Simulation summary

When the (0001) surface plane of geikielite (MgTiO3) (18.5 Å thick layer) is calculated with r2SCAN+rVV10, the surface energy is 1.40 J/m2. We ran GGA-PBE on the (11-20) surface plane of Al4P2AsSb [R3m] (6.1 Å thick layer) and found that its ionization energy is 5.12 eV. When the (10-10) surface plane of CoCu [P-3m1] (4.3 Å thick layer) is calculated with DFT-LDA, the net magnetic moment is 0.85 μB/atom. When a V_Mo⁰ center in γ-MoC [P-6m2] (supercell size: 36 atoms) is calculated with GGA-PBE, the mean outward shift of the defect site's first shell of neighbours is 0.108 Å and the largest shift of a host atom is 0.130 Å. When scheelite-type PbWO4 is calculated with GGA-PBE, the calculated band gap is 3.06 eV. Experiment gives it an optical gap of 3.8 eV (Urbach fit of room-temperature absorption edge). We ran GFN1-xTB (tight binding) on a B_C center (site 3 of 5) in Si6C5Ge [P1] (1/10 substitution) and found that its density of states within about 0.4 eV of the Fermi level is 0.074 states/eV per atom. When Al12SbP3As8 [Cm] is calculated with DFT-LDA, the hole mass (harmonic mean over directions) is 0.250 m_e. When the (11-20) surface plane of CdSnSb2 [R3m] (9.3 Å thick layer) is calculated with GGA-PBEsol, the ionization energy is 4.56 eV. We ran GGA-PBE on a V_Ge⁰ center (site 1 of 2) in Si3CGe2 [P3m1] (supercell size: 24 atoms) and found that its density of states within about 0.4 eV of the Fermi level is 0.233 states/eV per atom. When a sheet of NbMoSe4 [Pmma] (3 layers) is calculated with DFT-LDA, the calculated band gap is 0.00 eV. We ran GGA-PBEsol on PaBr4 [I41/amd] and found that its net magnetic moment is 0.20 μB/atom. When a sheet of SnGeS2 [Pmc21] (3 layers) is calculated with HSE06@PBE (remark: doubtful), the electron affinity is 2.99 eV. We ran GGA-PBE on Ge3Si3N8 [R-3m] and found that its mean electron effective mass is 0.33 m_e. We ran HSE06@PBE on a (110) thin film of Na2Te (thickness ≈ 8 Å, Ag substituted for the outermost Na) and found that its calculated smallest direct gap is 1.050 eV. When a Pb_In center in InBP2 [R3m] (1/7 substitution) is calculated with DFT-LDA (remark: doubtful: it includes the strain energy of another functional's geometry), the substitution energy is 1.56 eV. When Cd5BeS3Se3 [P3m1] is calculated with HSEsol, the calculated widest gap near the Fermi level is 1.448 eV and the calculated gap between filled and empty levels is 1.448 eV. We ran r²SCAN on AuCoNi2Sn4 [P2/m] and found that its density of states within about 0.4 eV of the Fermi level is 0.474 states/eV per atom. We ran HSE06@PBE on GaAlO3 [P1] and found that its calculated widest gap near the Fermi level is 5.066 eV and its calculated gap between filled and empty levels is 5.066 eV. In the lab, GaAlO3 (alloy, R-3c) shows a band gap of 6.45 eV (film, XPS energy-loss onset). When the (001) surface plane of GeSiO4 [C2] (19.0 Å thick layer) is calculated with RPBE (remark: doubtful: it includes the strain energy of another functional's geometry), the surface energy is 1.07 J/m2. We ran PET-OMAD-S (machine-learned potential) on W2Mo [Fmmm] and found that its formation energy is 0.00 eV/atom. When a V_Sb⁰ center in filled skutterudite NaFe4Sb12 (supercell size: 34 atoms) is calculated with GGA-PBEsol, the largest shift of a host atom is 0.321 Å. When beta-tin-type InSb (at a (001) biaxial strain of -1%) is calculated with DFT-LDA, the density of states within about 0.4 eV of the Fermi level is 0.410 states/eV per atom. When the (11-20) surface plane of RuPdSi4 [R-3m] (8.1 Å thick layer) is calculated with GGA-PBE, the mean distance to the nearest neighbour is 2.428 Å, the distance between the film's outermost nuclei is 6.327 Å and the shortest distance between two atoms is 2.358 Å. We ran GGA-PBEsol on the (100) surface plane of TaVO4 [Cmmm] (9.8 Å thick layer) and found that its surface energy is 1.16 J/m2. When chalcopyrite MgSiP2 [I-42d] is calculated with GGA-PBE, the calculated smallest direct gap is 1.375 eV. Experiment gives MgSiP2 (I-42d) a band gap of 2.34 eV (chalcopyrite, UV-vis-NIR transmittance). We ran DFT-LDA on orthorhombic NiGe [Pnma] and found that its volume is 12.7 Å³/atom. In the lab, it shows a volume of 13.40 Å³/atom (diffraction). When a Sn_Ga center (site 2 of 4) in Ga4Al2As5N [Pm] (1/8 substitution) is calculated with PET-MAD-S 1.6 (machine-learned potential), the substitution energy is 1.07 eV. We ran GGA-PBE on a (110) thin film of TiSi (thickness ≈ 7 Å, N substituted for the outermost Si) and found that its mean distance to the nearest neighbour is 2.167 Å, its height between the outermost atoms is 4.499 Å and its distance from a replaced site to the nearest atom of the rest of the film is 1.967 Å. We ran GGA-PBE on the (010) surface of Ni2GeSi [Pmn21] (5.3 Å film) (remark: doubtful) and found that its density of states within about 0.2 eV of the Fermi level is 0.682 states/eV per atom. We ran WC on a (110) thin film of AuGaAl (thickness ≈ 11 Å, Sn substituted for the outermost Al) and found that its density of states within about 0.2 eV of the Fermi level is 0.357 states/eV per atom. When the (110) surface plane of Al2Pd3 [I4/mmm] (6.5 Å thick layer) is calculated with PET-OMat-S (machine-learned potential), the surface energy is 1.20 J/m2. When an In_Ga center (site 2 of 2) in Ga3AlP4 [Pmm2] (1/12 substitution) is calculated with HSE06@PBE, the calculated widest gap near the Fermi level is 2.259 eV and the calculated gap between filled and empty levels is 2.259 eV.